DFT results

DFT (r2SCAN) predicts that W₂MoO₆ (P3m1) has an electron effective mass of 0.63 mₑ. DFT-PBEsol predicts that KLaHfNbO₆ (F-43m) (at 2.5 GPa) has a volume per atom of 13.1 Å^3/atom. DFT-PBEsol gives MgC₂ (I4/mmm) a theoretical bandgap of 1.31 eV. DFT-PBEsol gives BaF₂ (Fm-3m) (on the lattice of SrF2) a low-frequency dielectric constant of 5.7. In experiments on unstrained BaF2 (fluorite, Fm-3m), the static permittivity is 7.32 (298 K). PET-OMat-S (machine-learned potential) gives K₄BeP₂ (R-3m) a ΔH_f of -0.39 eV atom⁻¹. DFT-PBEsol predicts that Ta₂NbWO₈ (Imm2) (+1.6% biaxial strain in the (001) plane, other dimensions held) has a theoretical bandgap of 0.00 eV. PET-OMat-S (machine-learned potential) predicts that Co₃Cu (P-6m2) has a compression modulus of 172 GPa. r2SCAN+D3(BJ) gives W2SSe3 (C2/m) (+1.5% shear strain between [010] and [100]) (remark: doubtful) an electron effective mass of 0.51 mₑ. HSE06@PBE gives KNbO3 (Pm-3m) (+2.25% biaxial strain in the (001) plane, other dimensions held) (remark: doubtful: a single step from semilocal orbitals may not be sound here) a theoretical direct band gap of 3.938 eV. DFT (r2SCAN) predicts that ordered W₀.₇₅Mo₀.₂₅S₂ (P-6m2) has a theoretical direct band gap of 1.665 eV. When W0.75Mo0.25S2 (alloy, P63/mmc) is measured, the optical gap is 1.9 eV (1 layer, reflectance contrast at room temperature). DFT (r2SCAN) predicts that Hf2CGe (Imm2) (on the lattice of Hf2CSi) has an average nearest-neighbor distance of 2.282 Å and an average distance from the Ge site to its 2 nearest neighbors of 2.207 Å. DFT-PBEsol gives HfNb₃Si₃Ge (Pm) (+1% uniaxial strain along [010]) a theoretical bandgap of 0.00 eV.